Computed values

Q: What does r2SCAN meta-GGA give for CoSc₂ (space group I4/mcm)?
A: The root-mean-square Fermi velocity is 1.93 10⁵ m/s, the plasma frequency along a is 2.65 eV, the plasma frequency along b is 2.65 eV and the plasma frequency along c is 1.55 eV.

Task: estimate the r2SCAN meta-GGA result for Ni₂CuO₄ (space group Fd3̄m).
Answer: density 6.09 g/cm³, energy above competing phases -15 meV/atom, cohesive energy 4.51 eV/atom and states at Fermi level 0.62 per eV per atom

Task: estimate the r2SCAN meta-GGA result for Cu₂GeTe₂Se (space group Imm2).
Answer: bulk modulus 59 GPa

Q: What does anisotropic Eliashberg theory in r2SCAN give for Ga₄Dy₃Sm₂ (space group P2₁/c)?
A: The superconducting temperature by anisotropic Eliashberg theory in r2SCAN, with any correction for spin-orbit coupling is 0.9 K.

Task: estimate the r2SCAN meta-GGA result for Sn2O3 (space group R-3) (temperature: 300, carriers: holes, doping: 19).
Answer: ratio of the best axis's peak power factor with holes at 300 K by AMSET to the worst axis's at that doping 1.5, peak figure of merit with holes at 300 K for an assumed lattice 0.12, holes' deformation potential 2.3 eV and electronic permittivity, as AMSET was given it 4.4

Q: What does r2SCAN meta-GGA give for the (112̄3) face of CrSc₃O₆ (space group R3̄)?
A: The ionization energy is 4.74 eV.

Task: estimate the HSE06 hybrid DFT result for ScVCl6 (space group P-31c).
Answer: computed band gap 2.96 eV

Task: estimate the Eliashberg theory (on r2SCAN's linear response, with PBEsol's spin-orbit correction) result for La₄GeSbTe₂ (space group P2/m).
Answer: Sommerfeld coefficient γ in r2SCAN, with any correction for spin-orbit coupling 6.81 mJ/(mol K²), superconducting temperature by anisotropic Eliashberg theory in r2SCAN, with any correction for spin-orbit coupling 0.0 K, electron-phonon coupling λ 0.19, superconducting temperature by isotropic Eliashberg theory 0.0 K, product of λ and the phonons' mean square energy in r2SCAN, with any correction for spin-orbit coupling 38 meV² and logarithmic mean energy of the phonons that couple in r2SCAN, with any correction for spin-orbit coupling 12.9 meV

Task: estimate the r2SCAN+rVV10 result for Al₂Cs₂As₂O₇ (space group Imm2).
Answer: formation energy -2.35 eV per atom

Q: What does r2SCAN, with independent particles give for Fe₂DyGe₂ (space group I4/mmm)?
A: The film's extinction coefficient k at 193 nm is 2.31, the film's refractive index n at 193 nm is 1.85 and the thickness for an optical density of 3 at 193 nm is 46 nm.

Task: estimate the r2SCAN+rVV10 result for Pb₂Pd₃Sb (space group P6₃/mmc).
Answer: shear modulus 25 GPa and Young's modulus 71 GPa

Q: What does r2SCAN meta-GGA give for Zn₂LiF₅ (space group C2/c)?
A: The formation energy is -2.71 eV per atom.

Task: estimate the r2SCAN meta-GGA result for ZnPtBa₂ (space group Amm2).
Answer: spin polarisation of the current, negative for the minority spin 0.00 %, lowest plasma frequency of any direction 2.49 eV, highest plasma frequency of any direction 3.48 eV, resistivity times mean free path 23.8 10⁻¹⁶ Ω m², resistivity times mean free path, along the best axis 20.6 10⁻¹⁶ Ω m² and resistivity times mean free path, along the worst axis 33.0 10⁻¹⁶ Ω m²

Task: estimate the r2SCAN meta-GGA result for B2 MnZn (space group Pm-3m).
Answer: volume 14.1 Å³ per atom
Experiment gives MnZn (Pm-3m) a volume of 14.47 Å³/atom (diffraction).

Q: What does r2SCAN+rVV10 give for MnMgSiO₄ olivine?
A: The volume is 10.9 Å³ per atom.

Task: estimate the r2SCAN+rVV10 result for InCdSbTe (space group Pmn2₁) (temperature: 300).
Answer: lattice thermal conductivity in its best direction at 300 K by the Boltzmann equation in r2SCAN 5.06 W/(m K), mean lattice thermal conductivity with one isotope of each element at 300 K by the Boltzmann equation in r2SCAN 4.64 W/(m K), share of the heat-carrying phonons' scattering that is by four-phonon collisions at 300 K by the Boltzmann equation in r2SCAN 23.5 %, free path beyond which half of the heat is carried at 300 K by the Boltzmann equation in r2SCAN 162.1 nm, lattice thermal conductivity along a at 300 K by the Boltzmann equation in r2SCAN 5.06 W/(m K) and lattice thermal conductivity along b at 300 K by the Boltzmann equation in r2SCAN 4.09 W/(m K)

Q: What does r2SCAN+rVV10 give for ScSbTe₃ (space group R3m)?
A: The volume is 31.2 Å³ per atom.

Task: estimate the DD-r2SCANH with spin-orbit coupling result for Cd2Sn2AsP3 (space group C2).
Answer: computed band gap 0.93 eV

Task: estimate the perturbation theory (r2SCAN+U) result for Cu₂Ba₄O₇ (space group P2₁/c).
Answer: electronic permittivity, as AMSET was given it 6.1

Q: What does r2SCANh give for perovskite GaLuO₃ (space group Pnma)?
A: The static dielectric constant is 18.3.

Task: estimate the TASK result for La3Ga5GeO14 (space group P321).
Answer: computed band gap 5.38 eV

Task: estimate the r2SCAN+rVV10, for the best-conducting or the mean polarisation result for Co₃Ti₂Sc (space group P4/mmm) (remark: above a zero of ε1 at 1.03 eV that is too damped to count).
Answer: energy of the lowest plasmon for the best-conducting or the mean polarisation 15.21 eV

Q: What does r2SCAN meta-GGA give for Mn2Fe3Si (space group I41/amd)?
A: The density is 7.14 g/cm³, the energy above competing phases is 77 meV/atom, the cohesive energy is 4.29 eV/atom and the states at Fermi level is 0.56 per eV per atom.

Q: What does HSE06 hybrid DFT give for MoSmO₄Cl (space group C2/m) (remark: 4f levels left out)?
A: The computed band gap is 4.05 eV.